In experiments on Pt2Si (I4/mmm), the formation enthalpy is -190 kJ/mol, or -0.64 eV/atom (298.15 K, calorimetry).
Task: estimate the rMS-RPBEl result for β-diplatinum silicide.
Answer: formation energy -0.65 eV per atom

Q: What does SOGGA give for Pt2AuCu5 [I4/mmm]?
A: The volume is 12.9 Å³ per atom.

Q: What does DFT-PBEsol give for In3Ga2Al2Sb7 [I-4m2]?
A: The lowest optical phonon at the zone centre (negative if imaginary) is 29.67 cm⁻¹.

Q: What does DFT-r2SCAN give for MgCdO2 [R3m] (remark: doubtful)?
A: The static dielectric constant is 7.7.

Q: What does DFT-PBEsol give for La2Co4Si3Ge [Amm2] (remark: doubtful: it relaxed to a cell whose proportions differ from the given one's by over 8%)?
A: The volume is 15.8 Å³ per atom.

Task: estimate the AM05 result for InMnSn [P4/nmm].
Answer: net magnetic moment 0.95 μB per atom

Task: estimate the LAK result for Ta4SnC2P [P-6m2].
Answer: density of states within about 0.2 eV of the Fermi level 0.388 states/eV per atom

Task: estimate the MACE-MPA-0 (machine-learned potential) result for Ti4N2PSe [P-6m2].
Answer: lowest optical phonon at the zone centre (negative if imaginary) 127.2 cm⁻¹

When CaSnO3 (R-3) is measured, the band gap is 4.4 eV (powder, optical absorption).
Q: What does DFT-HSE06 give for calcium metastannate [R-3]?
A: The theoretical band gap is 4.85 eV.

Q: What does PET-OMat-S (machine-learned potential) give for TbY2AuZn2 [P-3m1]?
A: The volume is 23.1 Å³ per atom.

Q: What does DFT-HSE06 give for LiRbNa2S2 [P4mm]?
A: The density is 2.209 g/cm³, the mean distance to the nearest neighbour is 2.648 Å, the lattice constant a is 4.683 Å, the lattice constant c is 6.940 Å and the mean distance from the Li site to its 9 nearest neighbours is 3.505 Å.

Task: estimate the BLYP result for ZrNb5N6 [P-6m2].
Answer: density of states within about 0.4 eV of the Fermi level 0.263 states/eV per atom

Q: What does PET-OMat-S (machine-learned potential) give for Li2CdSnSe2Te2 [C2]?
A: The volume is 30.1 Å³ per atom.

Q: What does DFT-PBEsol give for Ta2Nb2Au [C2/m]?
A: The formation energy is -0.04 eV per atom.

Q: What does DFT-r2SCAN give for BaCuAl3 [I4mm]?
A: The volume is 22.0 Å³ per atom.

Task: estimate the evGW0@r²SCAN result for CsCaAs [P4/nmm].
Answer: theoretical smallest direct gap 2.806 eV

Q: What does HISS give for MoFe3Si2 [P4/mmm] (+1.6% uniaxial strain along [001])?
A: The volume is 10.7 Å³ per atom.

Task: estimate the DFT-r2SCAN result for ScZr2N3 [P-3m1].
Answer: lowest optical phonon at the zone centre (negative if imaginary) 146.0 cm⁻¹

Q: What does rSCAN give for SiGe [P63/mmc]?
A: The formation energy is 0.47 eV per atom.

Q: What does DFT-HSE06 give for strontium dioxide [Cmcm] (-1% biaxial strain in the (001) plane)?
A: The theoretical smallest direct gap is 4.859 eV.

Task: estimate the DFT-PBEsol result for Sc2MnAuC [P4/mmm] (at 4 GPa) (remark: not the ground state).
Answer: density of states within about 0.2 eV of the Fermi level 0.688 states/eV per atom and largest spin moment on one atom 0.000 μB

Task: estimate the DFT-HSE06 result for WPd2Ag [P4/mmm].
Answer: lowest optical phonon at the zone centre (negative if imaginary) 89.00 cm⁻¹

Q: What does PET-OMAD-S (machine-learned potential) give for ZrSi2C3 [Imm2] (+1.5% uniaxial strain along [010])?
A: The volume is 12.1 Å³ per atom.

Q: What does evGW0@r²SCAN give for LiFeF6 [R-3] (+3.6% shear strain between [0001] and [11-20])?
A: The theoretical band gap is 6.46 eV.

Task: estimate the PET-OMat-S (machine-learned potential) result for Ag4IrCu [I422].
Answer: lowest optical phonon at the zone centre (negative if imaginary) 39.09 cm⁻¹

Q: What does DFT-PBEsol give for CsTlCu2Br3Cl [P1] (+2.4% biaxial strain in the (001) plane)?
A: The energy relative to the unstrained cell is 1.565 meV/atom and the mean in-plane stress, positive in tension is 0.297 GPa.

Task: estimate the DFT (LDA) result for Sr2CaTe3 [P-3m1] (remark: doubtful: it includes the strain energy of another functional's geometry).
Answer: formation energy -1.72 eV per atom

Q: What does DFT (LDA) give for ScInN2 [C2/m] (-1.2% uniaxial strain along [001])?
A: The theoretical smallest direct gap is 1.301 eV.

Q: What does DFT-PBEsol give for Hf2W3Mn [R-3m]?
A: The formation energy is -0.16 eV per atom.

Q: What does vdW-DF3-opt2 give for Sc3BrCl2I6 [Cm] (remark: doubtful)?
A: The hole mass (harmonic mean over directions) is 1.754 m_e.

Task: estimate the AM05 result for Cd6SeS3Te2 [C2] (+1.2% shear strain between [100] and [010]).
Answer: theoretical band gap 0.51 eV

Task: estimate the PET-OMAD-S (machine-learned potential) result for Ba3Bi2 [P-3m1].
Answer: volume 45.1 Å³ per atom